DFT results

At the AM05 level, the (11-20) surface plane of MnZn$_{4}$Se$_{5}$ in #160 (t$_{film}$ = 4.1 Å) shows a total magnetic moment per atom of 0.50 μB/atom.
At the PET-OMat-S (machine-learned potential) level, Sc3In5BAl3N12 in P31m shows a volume of 13.2 Å³ per atom.
According to PBEsol, the (100) surface plane of BaLa$_{2}$Cl$_{8}$ in #12 (t$_{film}$ = 4.2 Å) has an electron affinity of 3.45 eV.
According to LDA, CdI2-type vanadium ditelluride has a D(E) averaged from about 0.2 eV below to about 0.2 eV above E$_{F}$ of 0.895 states/eV per atom, an average electron speed at the Fermi level of 2.900 10⁵ m/s, a largest local spin magnetic moment μ$_{spin}$ of 0.000 Bohr magnetons and a spin polarisation of the electronic states near the Fermi level of 0.76 %.
According to PBEsol, the (11-20) surface plane of Mg$_{2}$AsCl in #160 (t$_{film}$ = 4.4 Å) has an E$_{vac}$ − E$_{VBM}$ of 5.38 eV.
At the PBEsol level, AgLiH4N2 in Fdd2 shows an E$_{form}$ of -0.27 eV/atom.
At the PBEsol level, neutral V$_{\mathrm{Pd}}$ in palladium ditelluride (PdTe$_{2}$) in #205 (24-atom host supercell, Te-rich regime) (remark: doubtful) shows a ΔE$_{f}$ of 0.20 eV.
According to PBE, neutral V$_{\mathrm{Ge}}$ in a sheet of GeSb$_{2}$SeTe$_{3}$ (28 atoms per supercell) (remark: doubtful: the moment doesn't fit the electron count, so bands are partly filled on this k-mesh) has a net magnetic moment of the simulation cell (spin only) of 1.111 Bohr magnetons and a largest local spin magnetic moment μ$_{spin}$ of 0.201 Bohr magnetons.
According to PBE+rVV10L, the (001) surface plane of β-molybdenum digermanide in #139 (t$_{film}$ = 16.4 Å) has a work function φ of 4.42 eV.
According to PET-OMAD-S+D3(BJ) (machine-learned potential), Sn4SeS7 in P3m1 has an E$_{form}$ of -0.56 eV/atom.
At the PET-MAD-S 1.6+D3(BJ) (machine-learned potential) level, neutral Se$_{\mathrm{S}}$ (site 2 of 3) in TiSn$_{2}$S$_{3}$Se$_{3}$ in #156 (36-atom simulation cell, with respect to the elemental phases) shows a ΔE$_{f}$ of 0.26 eV.
At the r2SCAN level, the (11-20) surface plane of ordered HgSe$_{0.5}$Te$_{0.5}$ in #156 (t$_{film}$ = 6.6 Å) shows an electron affinity of 4.06 eV.
According to r2SCAN, the (11-20) surface plane of WC-type molybdenum mononitride (t$_{film}$ = 8.5 Å) has a calculated E$_{g}$ of 0.00 eV. In the lab, bulk MoN (phase not stated) shows a band gap of 0 eV (a metal, no gap).
According to HSE06+D3(BJ), Y$_{3}$ScIn$_{4}$Al$_{4}$N$_{12}$ in #156 has a calculated maximum gap around the Fermi energy of 2.677 eV and a calculated energy gap between occupied and unoccupied states of 2.677 eV.
According to PBEsol, C$_{\mathrm{O}}$ (site 1 of 3) in barium titanate (BaTiO$_{3}$) in #25 (5.56% C-doped, under +1.5% (100) epitaxial strain) has a unit cell dimension a of 3.977 angstrom, a unit cell dimension b of 4.019 angstrom, a c lattice constant of 4.097 angstrom, an average distance from the dopant site to its 2 nearest neighbors of 2.091 angstrom and a relative change in volume per atom of 1.452 %.
At the r2SCAN+rVV10 level, neutral V$_{\mathrm{O}}$ in magnesium cobaltite (MgCo$_{2}$O$_{4}$) in #227 (28-atom simulation cell, with respect to the elemental phases) (remark: doubtful: it includes the strain energy of another functional's geometry) shows a ΔE$_{f}$ of 4.63 eV.
According to PBEsol, Cu$_{\mathrm{Fe}}$ (next to 6 Co and 2 Ni) in Fe$_{6}$Co$_{5}$Ni in #47 (16.7% Cu substitution) has a D(E) averaged from about 0.4 eV below to about 0.4 eV above E$_{F}$ of 0.790 states/eV per atom, a spin polarisation of the electronic states near the Fermi level of -57.29 %, a net magnetic moment of the simulation cell (spin only) of 22.61 Bohr magnetons and a largest local spin magnetic moment μ$_{spin}$ of 2.730 Bohr magnetons.
At the PBE+D3(BJ) level, AlTaTe$_{4}$ in #10 shows a minimum optical phonon frequency ω$_{min}$ at the Γ point (imaginary modes negative) of 30.50 1/cm.
According to PBEsol, Mg$_{\mathrm{Ti}}$ (site 5 of 5) in TaTi$_{7}$Si$_{8}$ in #47 (1 of 14 replaced) has a substitution energy of 1.61 eV.
According to PBE, Pb substituting for Al (site 1 of 5) in WMoAl10 in P312 (3.33% Pb) has a unit cell dimension a of 4.955 angstrom, a c lattice constant of 8.937 angstrom, an average distance from the dopant site to its 12 nearest neighbors of 2.905 angstrom and a relative change in volume per atom of 2.243 %.
According to PBEsol, neutral V$_{\mathrm{N}}$ (site 4 of 4) in TiMoN$_{2}$ in #156 (32 atoms per supercell) has a D(E) averaged from about 0.4 eV below to about 0.4 eV above E$_{F}$ of 0.539 states/eV per atom.
According to PBEsol, neutral W$_{\mathrm{Ge}}$ in WMoGeSi$_{3}$ in #99 (24-atom simulation cell, with respect to the elemental phases) has a ΔE$_{f}$ of 2.86 eV.
According to PBEsol, YInGa$_{4}$Al$_{2}$N$_{8}$ in #8 has an electron effective mass of 0.18 m_0.
At the HSE06@PBE level, a 2D sheet of PbSnO$_{2}$ in #99 (2L) (remark: doubtful) shows an E$_{vac}$ − E$_{VBM}$ of 3.68 eV.
At the PW91 level, Cu2Sb-type manganese aluminum germanide shows a D(E) averaged from about 0.2 eV below to about 0.2 eV above E$_{F}$ of 0.502 states/eV per atom, a spin polarisation of the electronic states near the Fermi level of -49.23 % and a largest local spin magnetic moment μ$_{spin}$ of 1.761 Bohr magnetons. Experiment gives MnAlGe (P4/nmm) an ordered moment of 1.4 μB (powder, for Mn, neutron diffraction).
According to rigid-ion Morse (force field), the (001) surface of GeSnO4 in P21/c (10.3 Å film) has a specific surface energy of 1.95 J/m^2.
According to PBE, the (11-20) surface plane of ordered Cd$_{0.5}$Zn$_{0.5}$S in #160 (t$_{film}$ = 4.0 Å) has a specific surface energy of 0.26 J/m^2.
According to PBE, the (010) surface plane of M'-yttrium tantalate (t$_{film}$ = 10.8 Å) has a calculated direct band gap of 4.224 eV. When bulk YTaO4 (C2/c) is measured, the band gap is 5.0 eV (transmittance).
According to r2SCAN+rVV10, Sb$_{\mathrm{Co}}$ in copper cobalt tin sulfide (Cu$_{2}$CoSnS$_{4}$) in #121 (1 of 4 replaced) (remark: doubtful: it includes the strain energy of another functional's geometry) has a substitution energy of 2.58 eV.
According to PBE, the (010) surface plane of CdHg$_{4}$Se$_{4}$Te in #44 (t$_{film}$ = 9.0 Å) has a nearest-neighbor distance averaged over all atoms of 2.653 angstrom, a vertical distance between the film's topmost and bottommost nuclei of 7.308 angstrom and a shortest nearest-neighbor distance of 2.621 angstrom.
According to TPSS, Pb$_{\mathrm{Al}}$ in A15 V$_{3}$Al (1 of 8 replaced) has a largest local spin magnetic moment μ$_{spin}$ of 0.015 Bohr magnetons.
At the LDA level, a 2D sheet of rhombohedral chromium tribromide (2L) shows a cleavage energy E$_{cl}$ of 0.24 J/m^2.